According to HSEsol, monoclinic Ga16MnPb7Se16Te16 in C2 has an E_form of -0.53 eV/atom. At the r2SCAN level, the (20-1) surface of WGeAs in C2/m shows an Ead of F using r²SCAN of -0.853 eV. According to r2SCAN, monoclinic CFe2Ge2Lu2 in C2/m has an E_form of -0.55 eV/atom. At the r2SCAN level, rhombohedral AsSbZr2 in R3m shows a magnetic moment per atom of 0.00 μB per atom. According to r2SCAN, cubic Al2CuRh in Fm-3m has a K0 of 174 GPa. According to r2SCAN, monoclinic Lu3N8Zr4 in C2/m has an atomic volume of 13.2 Å³/atom. According to r2SCAN, orthorhombic As4Sc5Se in Immm has a ρ of 4.89 g/cm3, a formation energy ΔEcp relative to the most competing phases of 3 meV/atom, an atomisation energy per atom of 5.10 eV/atom and a DOS at EF of 0.20 per eV per atom. According to r2SCAN, the (111) face of triclinic Al11Mn4 has a surface energy γ of 1.49 J/m². At the r²SCAN+rVV10 level, the (010) face of orthorhombic Nd2S3 (against: water) (remark: 4f levels left out) shows an ionisation energy I at the semilocal level of 5.38 eV, an electron affinity (semilocal DFT) of 4.46 eV, a band-edge margin for H₂ production at pH 7 with no hybrid-functional correction of -0.43 eV, an OER driving force of valence-band holes at pH 7 without hybrid-functional correction of 0.12 eV and a lower of the HER and OER driving forces at pH 7 without a hybrid functional of -0.43 eV. At the r2SCAN level, monoclinic NdPd2Si4Th2 in C2/m shows a K0 of 120 GPa. According to the study of doping limits (r²SCAN+rVV10, against HSE06's band edges), monoclinic AgGaS3Zn in Cm has a depth of the n-type pinning level below the bottom of the conduction band of 0.66 eV and a p-type pinning energy relative to the VBM of 0.09 eV. According to r2SCAN, triclinic Au2O4W in P-1 has an atomic volume of 14.9 Å³/atom. According to a fit to the RPA's screening (on r²SCAN's bands), rhombohedral NaSbSe2 in R-3m has a range-separation parameter of 1.15 Å⁻¹. According to r2SCAN, tetragonal HfNi2Si2 in I4/mmm has a K0 of 190 GPa. At the r²SCAN+U+rVV10 level, triclinic O24Sc7V9 in P1 shows a theoretical bandgap of 1.02 eV. At the r2SCAN level, tetragonal Au4Mn in I4/m shows a K0 of 142 GPa. At the r2SCAN level, the (11-1) face of monoclinic AsO3Pr in P2_1/m shows a surface energy γ of 0.48 J/m². According to r2SCAN, the (110) face of cubic BiMn15Ni16 in Fm-3m has a surface energy γ of 1.75 J/m². At the r²SCAN+rVV10, averaged at 300 K level, rhombohedral F6LiTa in R-3 shows an avg. mh* of 14.69 m0. At the HSE06 level, tetragonal LiPS4Zn in I-4 shows a theoretical smallest direct band-gap energy Eg,dir of 4.03 eV. At the the study of a defect in DD-RSH-CAM (with r²SCAN's lattice and size correction) level, Al on the Ge site in trigonal GeO4Si in P3_121 shows a donor ionisation energy EC − ED calculated with DD-RSH-CAM of 7.54 eV, an acceptor charge transition level (CTL) of the defect above EV in DD-RSH-CAM of 3.54 eV and a deepest defect level from the nearest band edge (DD-RSH-CAM) of 3.54 eV. At the DD-RSH-CAM, as a correction to r²SCAN level, the (110) face of chalcopyrite P2SiZn in I-42d shows an EA (DD-RSH-CAM) of 3.87 eV and a DD-RSH-CAM ionization energy (IE) of the lowest-energy facet of 5.90 eV. According to r²SCAN+U, Y7NbMo8F48 in P-1 has an E_form of -3.50 eV/atom. At the HSE06 level, orthorhombic In2O4Sr in Pnma shows a theoretical smallest direct band-gap energy Eg,dir of 3.59 eV. Experimentally, it has an optical gap of 3.8 eV (from a Tauc plot, at an unstated temperature, by diffuse reflectance, on a powder).